NaYbSe2 (R-3m): theory against experiment

Volume
- calculated, PET-OMat-S (machine-learned potential): 25.23 Å³/atom
- calculated, r²SCAN+rVV10: 24.57 Å³/atom
- calculated, r²SCAN: 24.53 Å³/atom
- calculated, GGA-PBE: 25.19 Å³/atom
- calculated, GGA-PBEsol: 24.12 Å³/atom
- expt.: 24.67 Å³/atom (298 K, diffraction)

Lattice constant a
- calculated, GGA-PBE: 4.079 Å
- calculated, GGA-PBEsol: 4.02 Å
- expt.: 4.054 Å (phase I, rhombohedral, hexagonal axes, powder, synchrotron XRD)
- expt.: 4.057 Å (single crystal, 298 K, single-crystal X-ray diffraction)

Highest zone-center phonon (calculated without LO-TO splitting)
- calculated, GGA-PBEsol: 187.2 cm⁻¹
- calculated, GGA-PBE: 182.4 cm⁻¹
- expt.: 172.8 cm⁻¹ (single crystal, 3.3 K, Raman)

Band gap
- calculated, HSE: 1.50 eV
- calculated, GGA-PBEsol: 0.00 eV
- calculated, r²SCAN: 0.00 eV
- calculated, r²SCAN+rVV10: 0.00 eV
- calculated, WC: 0.00 eV
- expt.: 1.9 eV (optical gap, roughly, at an unstated temperature, by optical absorption)

Lattice constant c
- calculated, GGA-PBE: 20.99 Å
- calculated, GGA-PBEsol: 20.68 Å
- expt.: 20.772 Å (298 K, diffraction)

Net moment
- calculated, r²SCAN: 0 μB/atom
- calculated, r²SCAN+rVV10: 0 μB/atom
- expt.: 0.1225 μB (saturation moment per atom, single crystal, in a saturating field, along c, 0.47 K, pulsed-field magnetization)
- expt.: 0.375 μB (saturation moment per atom, single crystal, in a saturating field, in the basal plane, 0.47 K, high-field magnetization)